Calculations on the (10-10) surface of C14 Mg2Y (P63/mmc) (5.2 Å film) with r²SCAN yield an electron work function of 3.41 eV. As measured, VO2 (P21/c) has a work function of 4.81 eV. Calculations on the tetragonal rutile vanadium(IV) oxide(100) surface (11.5 Å film) with GGA-PBE yield an electron work function of 5.81 eV. With GGA-PBEsol, we obtain for the (100) surface of Re2SiGe (P21) (14.5 Å film) an electron work function of 4.59 eV. When Y (P63/mmc) is measured, the work function is 3.1 eV (photoelectric measurement). Calculations on the (10-10) surface of hcp Y (P63/mmc) (18.7 Å film) with GGA-PBEsol yield an electron work function of 3.37 eV.